{"compound": "tetragonal EuNiAl4Si2 (europium nickel aluminum silicide)", "space_group": "#123", "method": "r²SCAN", "worst-axis resistivity scaling figure of merit ρ0 × λ [×10⁻¹⁶ Ω m²]": 30.1, "spin polarization of the current [%]": 6}
{"compound": "Yb2CoIrO6", "space_group": "C2/m", "method": "r²SCAN+U", "magnitude of the Yb spin magnetic moment with spin-orbit coupling [μ_B]": 0.66, "magnitude of the Co spin magnetic moment with spin-orbit coupling [μ_B]": 2.49, "magnitude of the Ir spin magnetic moment with spin-orbit coupling [μ_B]": 0.49, "total spin magnetization with SOC [μB per formula unit]": 0.40}
{"compound": "trigonal BaIr2P2 (barium iridium phosphide)", "space_group": "#154", "method": "r²SCAN", "atomic volume [Å³ per atom]": 19.6, "measured": "BaIr2P2 (I4/mmm): volume 19.58 Å³/atom (diffraction)"}
{"compound": "monoclinic intermetallic La4RhIr2", "space_group": "#12", "method": "r²SCAN", "CIELAB lightness L*": 72, "redness (a*)": 1, "b* value": 0.00, "C*ab": 1}